{"compound": "Cl₂OS", "space_group": "P2₁/m", "method": "PBEsol+D3", "remark": "doubtful: it relaxed to a cell whose proportions differ from the given one's by over 8%", "average electron effective mass [m_e]": 4.80}
{"compound": "Y2ScGa6", "space_group": "P6/mmm", "method": "PBEsol", "calculated band-gap energy [eV]": 0.0}
{"compound": "Al2PAs", "space_group": "R-3m", "system": "+2.4% biaxial strain in the (0001) plane", "method": "PBEsol", "lowest zone-center optical phonon frequency (negative if imaginary) [1/cm]": 79.21}
{"compound": "CaMgAsH", "space_group": "P4/nmm", "method": "PBEsol", "lowest zone-center optical phonon frequency (negative if imaginary) [1/cm]": 93.97}
{"compound": "Ge₂S₂Sb₂Te₃", "space_group": "R3m", "method": "r²SCAN+rVV10", "formation energy per atom [eV per atom]": -0.1}
{"compound": "elpasolite Cs₂F₆NaY", "space_group": "Fm3̄m", "method": "HSE12", "calculated minimum vertical band gap [eV]": 9.732}
{"compound": "Ac₂Br₂SSe", "space_group": "P4̄m2", "method": "HSE12", "calculated band-gap energy [eV]": 4.1}
{"compound": "Ge₂NiPtTi₂", "space_group": "P4̄m2", "method": "PET-OMAD-S (machine-learned potential)", "speed of sound (shear waves, polycrystal) [km s⁻¹]": 2.934, "Debye temperature (elastic) [K]": 387.0}
{"compound": "MgCuP", "space_group": "F-43m", "method": "r²SCAN", "lowest zone-center optical phonon frequency (negative if imaginary) [1/cm]": 120.7}
{"compound": "Mg₂O₄Si", "space_group": "Cmc2₁", "system": "(001)-plane biaxial strain: +1.2%", "method": "PBEsol", "lowest zone-center optical phonon frequency (negative if imaginary) [1/cm]": 93.72, "mean electronic dielectric constant ε_∞": 3.346, "mean long-wavelength refractive index": 1.829, "lab value": "unstrained Mg2O4Si (olivine): refractive index = 1.651 (at 589 nm, mean index)"}
{"compound": "barium monoferrite (BaFe₂S₄)", "method": "HSE03", "average volume per atom [Å³/atom]": 24}
{"compound": "Al3GaSe8", "space_group": "P1", "method": "HSE06+D3(BJ)", "calculated band-gap energy [eV]": 1.8}
{"compound": "InPt₄Sr", "space_group": "F4̄3m", "method": "r²SCAN-L", "formation energy per atom [eV per atom]": -0.7}
{"compound": "TaGa2Al", "space_group": "I4/mmm", "method": "WC", "average volume per atom [Å³/atom]": 16}
{"compound": "Co₄Ge₃SiY₄", "space_group": "I4mm", "method": "PET-OMat-S (machine-learned potential)", "average volume per atom [Å³/atom]": 18}
{"compound": "Ta2ZrC3", "space_group": "Immm", "method": "r²SCAN", "DOS near E_F (about ±0.2 eV) [states/eV per atom]": 0.276, "isotropically averaged Drude plasma energy [eV]": 6.817, "direction-averaged ρλ [10⁻¹⁶ Ω m²]": 9.202}
{"compound": "CdCu₂GeS₂Te₂", "space_group": "Fmm2", "method": "HSE06", "remark": "doubtful", "harmonic mean of the directional hole effective masses [m_e]": 0.298}
{"compound": "FeNi2Te4", "space_group": "C2/m", "system": "at 7.5 GPa", "method": "r²SCAN", "longest Te bond length in the first coordination shell [Å]": 2.646, "ΔV/V_0 [%]": -7.004}
{"compound": "CCsFO₃Pb", "space_group": "P6̄m2", "method": "PET-OMat-S (machine-learned potential)", "remark": "without LO-TO splitting", "highest optical phonon frequency at Γ [1/cm]": 1387, "lab value": "highest zone-centre phonon = 1407 cm⁻¹ (vibrational spectroscopy)"}
{"compound": "GeTa", "space_group": "P6̄m2", "method": "LDA", "DOS near E_F (about ±0.2 eV) [states/eV per atom]": 0.415, "mean Fermi speed [10⁵ m/s]": 6.499}
{"compound": "GeNi₂Sc₂", "space_group": "Immm", "system": "(010)-plane biaxial strain: +1%", "method": "LDA", "DOS near E_F (about ±0.2 eV) [states/eV per atom]": 0.698, "E_strain [meV atom⁻¹]": 2.139, "mean in-plane normal stress in the tension-positive convention [GPa]": 2.351}
{"compound": "TiNiIrSn", "space_group": "I-4m2", "system": "on the lattice of TiIrRhSn", "method": "LDA+SOC", "remark": "doubtful: the average over energy may be far from the value at the Fermi level itself, and can even change the other way", "DOS near E_F (about ±0.2 eV) [states/eV per atom]": 0.834}
{"compound": "Ca4LaB3O10", "space_group": "Cm", "system": "at 5 GPa", "method": "RS-DDH", "calculated minimum vertical band gap [eV]": 7.711}
{"compound": "MoNb₂Ru₉", "space_group": "P3̄m1", "method": "r²SCAN", "calculated band-gap energy [eV]": 0.0}
{"compound": "3R-In₂S₄Zn", "system": "(0001)-plane biaxial strain: +1.5%", "method": "r²SCAN+D3(BJ)", "average volume per atom [Å³/atom]": 23, "lab value": "unstrained In2S4Zn (R3m): volume = 22.65 Å³/atom (diffraction)"}
{"compound": "CaCuO₂", "space_group": "P4/mmm", "system": "+1.5% strain along [110], no Poisson relaxation", "method": "r²SCAN", "mean NN distance [Å]": 2.072, "shortest O nearest-neighbour distance [Å]": 1.931, "longest O bond length in the first coordination shell [Å]": 1.931}
{"compound": "CN₂OS₂", "space_group": "P2₁2₁2₁", "system": "at 4 GPa", "method": "rVV10", "average volume per atom [Å³/atom]": 14}
{"compound": "Cs4TeSe", "space_group": "P4/mmm", "method": "r²SCAN", "calculated minimum vertical band gap [eV]": 2.148}
{"compound": "H₂HfSe", "space_group": "R3̄m", "system": "(0001)-plane biaxial strain: -3%", "method": "optB88-vdW", "average volume per atom [Å³/atom]": 12}
{"compound": "AlCoIrNb", "space_group": "F4̄3m", "method": "r²SCAN", "average volume per atom [Å³/atom]": 14}
{"compound": "CuSnZr", "space_group": "P6̄m2", "system": "same cell size and shape as ZrCuGa", "method": "TM", "DOS near E_F (about ±0.4 eV) [states/eV per atom]": 0.397}
{"compound": "PbS₃Se₂Zn₄", "space_group": "C2/m", "method": "r²SCAN", "calculated minimum vertical band gap [eV]": 0.789}